r2SCAN run on Ge2 Sn3 (F222), silicon replacing tin (Si_Sn) (site 2 of 3), 1-in-18 replacement finished: unit cell dimension a = 6.176 Å, lattice parameter b = 6.177 Å, unit-cell parameter c = 30.95 Å, mean dopant-site bond length (CN = 4) = 2.541 Å, relative change in volume per atom = -1.903 %
PBEsol run on Mn1 Pt2 Zr1 (I-4m2), (100) surface plane, 3.9 Å thick layer finished: work function φ = 3.39 eV
HSE06 run on Ca1 Cu3 O12 Sn4 (Im-3), selenium replacing oxygen (Se_O), 1-in-24 replacement finished: calculated maximum bandgap in the neighbourhood of the Fermi energy = 2.171 eV, calculated HOMO-LUMO gap = 2.171 eV, total spin moment per cell = 6 μ_B, largest on-site spin moment = 0.762 μ_B
HSE06 run on Zn3Ga2Se6 (R3), neutral Zn vacancy, 44-atom cell, from the pure elements (remark: doubtful: it includes the strain energy of another functional's geometry) finished: energy of formation = 2.97 eV
GAM run on Mo3 P7 Ta2 W2 (P3m1), neutral interstitial tantalum (Ta_i), 56 atoms per supercell finished: electronic DOS in a window of about ±0.4 eV centered on the Fermi energy = 0.418 states/eV per atom
HISS run on HfTiAsP (P-3m1), Ge substituting for As, 1 in 8 finished: electronic DOS in a window of about ±0.4 eV centered on the Fermi energy = 0.248 states/eV per atom
r2SCAN run on Pd1 Ta5 W4 (P4/mmm) finished: unit cell dimension a = 3.244 Å, unit-cell parameter c = 15.96 Å
HSE03 run on Ge2 Ir1 Ti2 (P4/mnc), (100) surface plane, 12.8 Å thick layer finished: work function φ = 3.95 eV
r2SCAN run on strontium trisulfide, film, in (100) orientation,, approx. thickness 13 Å, Te instead of the outermost S finished: conduction band minimum below the vacuum level = 3.93 eV
HISS run on In2Ga2BAs5 (I-4m2), (100) surface, 5.9 Å film (remark: doubtful: the gap is so narrow that the bands may be crossed or inverted) finished: calculated lowest direct bandgap = 0.411 eV
PBEsol run on potassium hydride (Fm-3m) finished: bulk modulus = 15 GPa [observed: bulk modulus = 15.6 GPa (powder, high-pressure X-ray diffraction)]
HSE06 run on Au4 Ba1 Sr1 (P6/mmm), (11-20) surface plane, 7.1 Å thick layer finished: work function φ = 3.17 eV